Computed values

When the (10-10) face of YSc₂Pd₄In intermetallic in R-3m, No. 166 (5.4 Å slab) is calculated with MS-PBEl, the E_vac − EF is 3.36 eV.

When HfNb₂WC₃ (hafnium niobium tungsten carbide) in R3m, No. 160 is calculated with MS0, the DOS within ~0.4 eV of EF is 0.347 states/eV per atom.

We ran hybrid DFT (HSE06) on ordered AlTe₀.₅S₀.₅ in P4/mmm, No. 123 and found that its calculated band gap is 0.00 eV.

When a chromium atom occupying a platinum lattice site (Cr_Pt) in A15 V₃Pt in Pm-3n, No. 223 (sublattice concentration 1/8) is calculated with DFT (r2SCAN), the a-axis lattice constant is 4.771 Å, the average of the 12 shortest interatomic distances from the doping site is 2.610 Å and the volumetric strain based on volume per atom is -0.816 %.

We ran DFT (r2SCAN) on a Na substitutional on Co in γ′-TaCo3 (site fraction 1/24) (remark: doubtful: the cells may be in different spin or electronic states, so their differences needn't come from the stated change) and found that its DOS within ~0.4 eV of EF is 0.693 states/eV per atom.

We ran r2SCAN+rVV10 on Re substituting for Pt (next to 12 Pt) in Pt7Cu in Fm-3m (1 in 28) and found that its DOS within ~0.4 eV of EF is 0.986 states/eV per atom.

When the (001) face of Co₂Ni intermetallic in I4₁/amd, No. 141 (20.7 Å slab) is calculated with BEEF-vdW, the DOS within ~0.2 eV of EF is 1.060 states/eV per atom, the spin polarization near the Fermi level is -75.70 % and the largest atomic spin magnetic moment is 1.881 μ_B.

We ran MS0 on a lanthanum atom occupying a barium lattice site (La_Ba) in BaMgTe₂O₇ in Ama2, No. 40 (sublattice concentration 1/4) (remark: doubtful: it includes the strain energy of another functional's geometry) and found that its substitution energy E_sub is -0.61 eV.

When an iron atom occupying a cobalt lattice site (Fe_Co) in Ti₂CoIn intermetallic in P-1, No. 2 (sublattice concentration 1/6) is calculated with hybrid DFT (HSE06) (remark: doubtful: the average over energy may be far from the value at the Fermi level itself, and can even change the other way), the DOS within ~0.4 eV of EF is 0.526 states/eV per atom.

We ran DFT (r2SCAN) on NbNiSi (niobium nickel silicide) in Pnma, No. 62 and found that its a-axis lattice constant is 6.214 Å, its cell length b is 3.670 Å, its lattice parameter c is 7.048 Å, its mass density is 7.426 g cm⁻³, its average nearest-neighbor distance ⟨dNN⟩ is 2.400 Å and its average nearest-neighbor distance around Nb (CN = 11) is 2.749 Å.

We ran SG4 on the (10-10) face of Pt₃SeTe₅ in P31m, No. 157 (12.1 Å slab) and found that its E_vac − EF is 4.68 eV.

We ran DFT (LDA) on B₅P₂AsBiSb in P1, No. 1 (remark: doubtful: it includes the strain energy of another functional's geometry) and found that its energy of mixing ΔE_mix (reference states: B₅P₂AsSb₂ and B₅P₂AsBi₂, both in space group P1) is 0.608 meV atom⁻¹.

We ran r2SCAN+rVV10 on a neutral Ru-on-V antisite in VRu3Si2 in P4/mmm (24-atom cell, from the pure elements) (remark: doubtful: it includes the strain energy of another functional's geometry) and found that its E_f is 1.18 eV.

When HfTiTa2Se8 in P-1 is calculated with r2SCAN+rVV10, the ΔEf is -1.16 eV/atom.

We ran MACE-MPA-0 (machine-learned potential) on HfZrRuRh in F-43m and found that its V/N is 17.5 Å3/atom.

When the (0001) face of NiSnSb (nickel tin antimonide) in R-3m, No. 166 (14.1 Å slab) is calculated with DFT (PBEsol), the DOS within ~0.2 eV of EF is 0.576 states/eV per atom.

We ran vdW-DF2 on a neutral palladium antisite on the tellurium site (Pd_Te) (site 2 of 2) in La₄IrPdTe₂ (lanthanum iridium palladium telluride) in P2/m, No. 10 (32-atom host supercell) and found that its DOS within ~0.4 eV of EF is 0.653 states/eV per atom.

When the (100) face of MoNi₅ intermetallic in Cmmm, No. 65 (5.3 Å slab) is calculated with DFT (r2SCAN), the average nearest-neighbor distance ⟨dNN⟩ is 2.435 Å, the film thickness measured between the outermost atomic centers is 3.679 Å and the minimum distance between any two atoms is 2.395 Å.

When an arsenic atom occupying a sulfur lattice site (As_S) (site 2 of 2) in Ag₂ZnSnS₃Te in P1, No. 1 (sublattice concentration 1/15) is calculated with DFT (PBEsol), the substitution energy E_sub is 1.36 eV.

When an antimony atom occupying a selenium lattice site (Sb_Se) (site 1 of 6) in TaWSSe₃ in Cm, No. 8 (sublattice concentration 1/12) is calculated with r2SCAN+D3(BJ), the substitution energy E_sub is 2.12 eV.

When In₄HgTe₃ (indium mercury telluride) in P2/c, No. 13 is calculated with DFT (r2SCAN), the ΔEf is -0.30 eV/atom.

When Pt₃Cu₄ intermetallic in R3m, No. 160 is calculated with PET-OMat-S (machine-learned potential), the ΔEf is -0.09 eV/atom.

When the (010) face of BaCaZnAs₂ (barium calcium zinc arsenide) in Cmc2₁, No. 36 (8.5 Å slab) is calculated with DFT (r2SCAN), the E_vac − E_VBM is 2.13 eV.

When VRh₂Ga intermetallic in I4/mmm, No. 139 is calculated with DFT (PBEsol) (remark: without LO-TO splitting), the highest-frequency Γ mode without LO–TO splitting is 235 1/cm.

We ran AM05 on Ba2Sr6Mg in Immm (remark: doubtful: it includes the strain energy of another functional's geometry) and found that its energy of mixing ΔE_mix (reference states: Ba₈Mg and Sr₈Mg, both in space group I4/mmm) is -2.252 meV atom⁻¹.

When BeTe (beryllium telluride) in F-43m, No. 216 is calculated with hybrid DFT (HSE06), the isotropic shear modulus μ (Hill approximation) is 43.87 GPa, the isotropic Young's modulus in the Voigt–Reuss–Hill (VRH) scheme is 106.1 GPa, the c11 is 104.3 GPa, the c12 is 39.08 GPa, the c44 is 53.49 GPa and the Poisson's ratio νH in the Hill approximation is 0.209. Measurements on BeTe (F-43m) find a C11 of 89 GPa (film, Raman frequencies of folded acoustic phonons).

We ran Stillinger-Weber (force field) on ZnCd₃Hg₆S₄Te₆ in Pm, No. 6 and found that its bulk modulus B is 50 GPa.

We ran r2SCAN+rVV10 on the (001) face of CrRu₃ intermetallic in Pmmn, No. 59 (13.8 Å slab) and found that its surface energy σ is 3.11 J/m^2.

When a tantalum atom occupying a scandium lattice site (Ta_Sc) in CrB-type ScSi (sublattice concentration 1/14) is calculated with DFT (r2SCAN), the a-axis lattice constant is 3.940 Å, the cell length b is 9.842 Å, the lattice parameter c is 3.665 Å, the average of the 7 shortest interatomic distances from the doping site is 2.741 Å and the volumetric strain based on volume per atom is -1.750 %.

When the (010) face of Ca₃SiO₄Br₂ in P-1, No. 2 (14.6 Å slab) is calculated with MACE-MPA-0 (machine-learned potential), the surface energy σ is 0.45 J/m^2.

When FeRuGa in Pm is calculated with PET-OMat-S (machine-learned potential), the V/N is 13.3 Å3/atom.

We ran DFT (r2SCAN) on Ta₆Mo₂W₃Co intermetallic in Immm, No. 71 and found that its transverse wave speed cT in a polycrystalline solid is 2.509 km/s and its Debye temperature (elastic) is 329.7 K.